Computed values

body-centered tetragonal In, pressure: 1 GPa | DFT (r2SCAN) | basal-plane ρe-ph at room temperature 8.828 μΩ-cm | phonon-limited resistivity along the c axis at room temperature 9.260 μΩ-cm | electron-phonon coupling strength λ 1.092 | conduction-electron mean free path at room temperature 8.321 nm [expt.: In (I4/mmm) at ambient pressure: resistivity = 8.33 μΩ cm (in the basal plane, 298 K), electron–phonon coupling constant = 0.81; In (tetragonal, I4/mmm) at ambient pressure: resistivity = 8 μΩ cm (single crystal, along c, 298 K)]
galena (PbS) | DFT (PBEsol) | volume 25.7 Å³/atom [expt.: volume = 26.06 Å³/atom (250 K, diffraction)]
Ta2WCN2 in P-6m2 | DFT (PBEsol) | volume 10.6 Å³/atom
monoclinic B2NP in Cm, No. 8, uniaxially strained by -0.75% along [010] | PBE+D3(BJ) | bulk modulus B 195 GPa
zinc-blende ZnSe in F-43m, No. 216 | DFT (r2SCAN) | computed band gap 1.91 eV [expt.: band gap = 2.7 eV (bulk)]
hexagonal YB2 in P6/mmm, No. 191, lattice parameters set to LuB2 values | DFT (PBEsol) | electrical resistivity at 300 K 12.3 μΩ-cm [expt.: unstrained YB2 (P6/mmm): resistivity = 39 μΩ cm (298 K)]
rhombohedral ordered Cd0.5Zn0.5Te in R3m, No. 160 | DFT (PBEsol) (remark: without LO-TO splitting) | highest phonon wavenumber at q = 0 (without LO–TO splitting) 176 cm-1
trigonal Rb2Na in P-3m1, No. 164 | TPSS (remark: doubtful: it includes the strain energy of another functional's geometry) | mixing energy relative to Rb and Na in the Im-3m structure 30.87 meV per atom
rhombohedral AlBAs2 in R3m, No. 160 | DFT (PBEsol) | single-crystal elastic constant C33 227.8 GPa | single-crystal elastic constant C44 51.42 GPa | polycrystalline Poisson's ratio ν (Hill average) 0.229 | hardness (Vickers, empirical estimate) 9.040 GPa | polycrystalline longitudinal sound velocity 6.303 km/s | polycrystalline shear wave velocity 3.737 km/s
antiperovskite Sc3AlC | DFT (PBEsol) | formation energy per atom -0.62 eV/atom
SnS in P42/mmc | SCAN | volume 26.3 Å³/atom [expt.: SnS (Pnma): volume = 24.54 Å³/atom (diffraction)]
hexagonal Be in P63/mmc, No. 194, ε_biax = +1.5% in the (10-10) plane | MACE-MPA-0 (machine-learned potential) | strain-induced change in total energy 3.784 meV per atom | average in-plane normal stress (+ tensile, − compressive) 4.954 GPa